{"compound": "La3Ni2B2N3", "space_group": "I4/mmm, tetragonal", "method": "isotropic Eliashberg theory in r²SCAN", "isotropic Eliashberg Tc [K]": 1.4, "experiment": "superconducting temperature = 14 K"}
{"compound": "ScHf3N4", "space_group": "Pm-3m, cubic", "method": "Meep, on r²SCAN", "wire-grid PER at 365 nm [dB]": 3.0, "WGP transmission T (λ = 365 nm) [%]": 66}
{"compound": "AlB2-type HfB2", "space_group": "P6/mmm", "method": "the Boltzmann equation for a metal (on r²SCAN's electron-phonon coupling, with PBEsol's spin-orbit correction)", "r2SCAN electron mean free path at room temperature, including any spin-orbit correction [nm]": 43.8, "phonon-limited electrical resistivity at room temperature [μΩ-cm]": 5.58, "line resistivity at 8 nm linewidth and 300 K (square cross-section, r2SCAN with any spin-orbit coupling correction) [μΩ-cm]": 28.9, "electron Drude lifetime τD at room temperature from r2SCAN, with spin–orbit correction if any [fs]": 41.0, "r2SCAN electrical resistivity anisotropy ratio (max/min, including any SOC correction)": 1.19, "electrical resistivity due to phonon scattering at room temperature in the direction of highest conductivity (r²SCAN plus any spin-orbit coupling correction) [μΩ-cm]": 5.28, "experiment": "resistivity = 8.8 μΩ cm (hexagonal, 298 K)"}
{"compound": "ZnMoO4", "space_group": "P2/c, monoclinic", "method": "HSE06, on the structure from r²SCAN", "electronic contribution to the relative permittivity at the HSE06 level": 4.94}
{"compound": "RaCr2O6", "space_group": "C2/m, monoclinic", "method": "r²SCAN+U", "enthalpy of formation [eV atom⁻¹]": -2.24}
{"compound": "Bi2CdO2Se2", "space_group": "P4_2/nmc, tetragonal", "method": "r²SCAN+rVV10", "volume [Å³ per atom]": 20.6}
{"compound": "HfNiSn half-Heusler", "method": "DFT (r2SCAN)", "enthalpy of formation [eV atom⁻¹]": -0.69}
{"compound": "chalcopyrite LiGaSe2", "method": "phonons at Γ and the response to a field (r²SCAN+rVV10)", "static dielectric constant used in AMSET": 8.0, "effective polar optical phonon energy [meV]": 35}
{"compound": "Ag2GeTe2Se", "space_group": "Imm2, orthorhombic", "method": "r²SCAN+rVV10, with independent particles", "optical constant k of the film at 365 nm": 1.21, "film refractive index at 365 nm": 2.96}
{"compound": "K2AlF5", "space_group": "P4/mmm, tetragonal", "system": "(100) facet", "method": "r²SCAN+rVV10", "surface formation energy [J/m²]": 0.37}
{"compound": "Zn2GeSiP4", "space_group": "I-4", "method": "hybrid DFT (HSE06)", "calculated band gap [eV]": 1.89}
{"compound": "L10 CrPt", "space_group": "P4/mmm, tetragonal", "method": "r²SCAN, for the best-conducting or the mean polarisation", "remark": "above a zero of ε1 at 0.67 eV that is too damped to count", "energy of the lowest-lying plasmon mode for the most conducting or the mean polarization [eV]": 11.49}
{"compound": "ordered Bi2Te1.5Se1.5", "space_group": "R3m, rhombohedral", "method": "Boltzmann equation in r²SCAN+rVV10", "off-diagonal share of the lattice thermal conductivity at room temperature from r2SCAN Boltzmann transport [%]": 10.28, "average phonon broadening relative to mode frequency at room temperature from the BTE with the r2SCAN functional [%]": 3.35, "directionally averaged lattice thermal conductivity κL at room temperature from the r2SCAN phonon BTE [W/mK]": 1.58}
{"compound": "NbO(AsO4)", "space_group": "P4/n", "system": "carriers: holes", "method": "hybrid DFT (HSE06)", "HSE06 hole effective mass along the lightest direction [m0]": 1.70, "largest eigenvalue of the HSE06 hole effective mass tensor [m0]": 4.58, "assured hole density-of-states effective mass (HSE06) [m0]": 7.38, "valence-band Nv*K* at the HSE06 level": 4.9, "assured valence-band Fermi surface complexity factor Nv*K* from HSE06": 4.9, "minimum same-k energy spacing between the topmost valence band and the next near the valence band maximum in HSE06 [eV]": 0.00}
{"compound": "Ag2HgGeTe3S", "space_group": "Cm", "method": "AMSET without the carriers' screening of phonons (r²SCAN's bands fitted to HSE06's, with spin-orbit coupling)", "AMSET thermopower at n = 10¹⁹ cm⁻³ and T = 600 K [μV/K]": -175, "intrinsic electron–polar-phonon scattering rate at 600 K [per ps]": 47.4}
{"compound": "Ag2TeO3", "space_group": "P2_1/c, monoclinic", "method": "DFT (r2SCAN)", "volume [Å³ per atom]": 15.3, "experiment": "volume = 15.13 Å³/atom (diffraction)"}
{"compound": "Sc6Ir2O", "space_group": "P2_1/c, monoclinic", "system": "(110) facet", "method": "DFT (r2SCAN)", "E_vac − EF [eV]": 3.18}
{"compound": "NaYSe2", "space_group": "R-3m, rhombohedral", "method": "hybrid DFT (HSE06)", "calculated band gap [eV]": 2.72}
{"compound": "Sr3Fe2MoO9", "space_group": "P2_1/c, monoclinic", "method": "r²SCAN+U", "crystal density [g/cm3]": 5.54, "E_hull (compound itself excluded from the hull) [meV/atom]": -4}
{"compound": "LaAl3(BO3)4", "space_group": "R32, rhombohedral", "system": "temperature: 600, mass of: Al, mass: 55.9", "method": "Boltzmann equation in r²SCAN+U, with Al's mass set to 55.9", "κC/(κP + κC) at T = 600 K (phonon BTE, r2SCAN+U, mass substitution on one element) [%]": 18.10, "4ph share of the total scattering rate of heat-carrying phonons at 600 K (r2SCAN+U phonon BTE, mass substitution on one element) [%]": 16.7, "phonon mean free path at 50% cumulative lattice thermal conductivity at 600 K (BTE, r2SCAN+U, one element's mass changed) [nm]": 9.3, "κL along a at 600 K (r2SCAN+U BTE, one element's mass changed) [W/mK]": 4.35, "κph along b (600 K, Peierls–Boltzmann equation, r²SCAN+U, mass substitution on one element) [W/mK]": 4.35, "lattice thermal conductivity along the c axis at 600 K (BTE, r2SCAN+U, one element's mass altered) [W/mK]": 3.97}
{"compound": "AuBr2", "space_group": "C2/m, monoclinic", "method": "r²SCAN+rVV10", "modulus of rigidity [GPa]": 6, "tensile modulus [GPa]": 16}
{"compound": "GdNiAl", "space_group": "P-62m, hexagonal", "system": "(21-31) facet", "method": "DFT (r2SCAN)", "surface formation energy [J/m²]": 1.46}
{"compound": "Cr3AlB4", "space_group": "Pmmm, orthorhombic", "method": "r²SCAN+DMFT at 600 K with a fixed double counting", "remark": "with mostly assumed scattering", "paramagnetic DMFT electronic thermal conductivity at 600 K [W/mK]": 16.8}
{"compound": "Cd2ZnTe2Se", "space_group": "Cmc2_1, orthorhombic", "method": "DFT (r2SCAN)", "magnetization M [μB per atom]": 0.00}